crystal; symmetry; case; method; remark; result; measured
trigonal Pb3SSe2; P-3m1, no. 164; -0.75% biaxial strain in the (0001) plane; DFT-LDA; -; lowest zone-center optical phonon frequency (negative if imaginary) -40.36 1/cm; -
trigonal Hf2CoCu3Al2; P3m1, no. 156; -0.8% uniaxial strain along [11-20]; r2SCAN+rVV10; -; calculated E_g 0.00 eV; -
rhombohedral CdHgZn3Te5; R3m, no. 160; -; HSE06 hybrid DFT; -; calculated E_g (direct) 1.169 eV; -
rock-salt RbF; Fm-3m; -1% uniaxial strain along [110]; GGA-PBEsol; -; "volumetric mass density 3.952 g/cm^3; avg. NN distance r_NN 2.797 Å; smallest first-neighbour distance of fluorine 2.797 Å; largest F–ligand distance in the first coordination shell 2.806 Å; avg. transverse strain ε_T 0.296 %"; unstrained RbF (rock salt, Fm-3m): density = 3.843 g/cm³ (polycrystal)
C4H5BrClN3; P-1; at 1.5 GPa; HISS; -; calculated E_g (direct) 3.687 eV; -
monoclinic Ce3Co2Zn2; C2/m, no. 12; -; GGA-PBEsol; -; ΔH_f -0.18 eV per atom; -
orthorhombic Zr4Ti2TaBi; Amm2, no. 38; -; MACE-MPA-0 (machine-learned potential); -; ΔH_f 0.00 eV per atom; -
orthorhombic Zr2CrMnCo2; Cmcm, no. 63; -1.5% biaxial strain in the (100) plane; HSE06 hybrid DFT; doubtful: it relaxed to a cell whose proportions differ from the given one's by over 8%; atomic volume 16.3 A^3/atom; -
rhombohedral CdSnO3 (cadmium metastannate); R32, no. 155; R3 order with 75% unlike pairs; HSE06 hybrid DFT; -; calculated E_g 2.16 eV; CdSnO3 (Pnma): band gap = 3.0 eV (powder)
trigonal Cs3RbK2Bi2; P3m1, no. 156; -; GGA-PBEsol; -; ΔH_f -0.39 eV per atom; -
V2Te9; C2/c; -; HSE03; -; calculated E_g 0.54 eV; -
2H-tungsten ditelluride; P6_3/mmc, no. 194; -0.75% uniaxial strain along [11-20]; HLE17; -; calculated E_g 0.98 eV; WTe2 (6-layer polytype, Pmn21): band gap = 0.03 eV (film, doped, 2 layers, 10 K, ARPES)
tetragonal AgGa3As2Te2; P-4m2, no. 115; -; r2SCAN meta-GGA; -; calculated E_g 0.24 eV; -
tetragonal Sc4PSe3; I4/mmm, no. 139; -; SevenNet-0 (machine-learned potential); -; lowest zone-center optical phonon frequency (negative if imaginary) 80.67 1/cm; -
ScPt5In2; I4/mmm; -0.75% biaxial strain in the (001) plane; r2SCAN meta-GGA; -; "length of lattice vector a 4.107 Å; unit cell dimension c 15.78 Å; volumetric mass density 15.60 g/cm^3; avg. NN distance r_NN 2.813 Å; smallest first-neighbour distance of indium 2.802 Å; largest In–ligand distance in the first coordination shell 2.907 Å"; -
cubic RbKHgTe; F-43m, no. 216; -; optB88-vdW; -; average electron effective mass 0.34 m₀; -
cubic V3IrN; Pm-3m, no. 221; -; MACE-MPA-0 (machine-learned potential); -; ΔH_f -0.78 eV per atom; -
monoclinic NbFe2Pd8; C2/m, no. 12; -; PET-OMat-S (machine-learned potential); -; ΔH_f -0.21 eV per atom; -
tetragonal CuCdGe2As4; I-4, no. 82; -; r2SCAN meta-GGA; -; ΔH_f -0.07 eV per atom; -
tetragonal Sc4Fe; I4/m, no. 87; +3% uniaxial strain along [001], other dimensions held; r2SCAN meta-GGA; -; "avg. NN distance r_NN 2.716 Å; smallest first-neighbour distance of iron 2.716 Å; largest Fe–ligand distance in the first coordination shell 2.716 Å"; -
Ga2Te3 (gallium(III) telluride); -; sheet; PBEsol+D3; -; electron affinity (EA) 4.48 eV; -
orthorhombic LaZn4Ga2; Cmmm, no. 65; at 5 GPa; GGA-PBEsol; -; bulk elastic modulus 106 GPa; -
Fe13Ir3; P4/mmm; -; SevenNet-l3i5 (machine-learned potential); -; ΔH_f -0.02 eV per atom; -
Al3S4; C2/m; -; GGA-PBEsol; -; atomic volume 17.3 A^3/atom; -
Ti5CrMn6; Immm; at 5 GPa; CHGNet 0.3.0 (machine-learned potential); -; atomic volume 12.6 A^3/atom; -
NiSi2P3; Imm2; -3% uniaxial strain along [001]; vdW-DF-C09; -; near-Fermi-level density of states (DOS, window half-width ≈ 0.2 eV) 0.263 states/eV per atom; -
SrAu3Ga2; P6/mmm; -; HSE06 hybrid DFT; -; near-Fermi-level density of states (DOS, window half-width ≈ 0.2 eV) 0.347 states/eV per atom; -
monoclinic Pb2SnHgS4; P2/m, no. 10; -; MS2; -; near-Fermi-level density of states (DOS, window half-width ≈ 0.2 eV) 0.096 states/eV per atom; -
ZrSn2S2Se4; Cm; -; HSE06+D3; -; calculated E_g 1.01 eV; -
tetragonal CaAuZn3; I4mm, no. 107; -; vdW-DF3-opt2; -; ΔH_f -0.39 eV per atom; -
tetragonal LaCuZnGe2; I-4m2, no. 119; on the lattice of SrCuZnGe2; optB88-vdW; -; calculated E_g 0.00 eV; -
tetragonal Ag2CdSiTe4; I-4, no. 82; on the lattice of Ag2ZnSiTe4; HSE06 hybrid DFT; -; calculated E_g 1.62 eV; -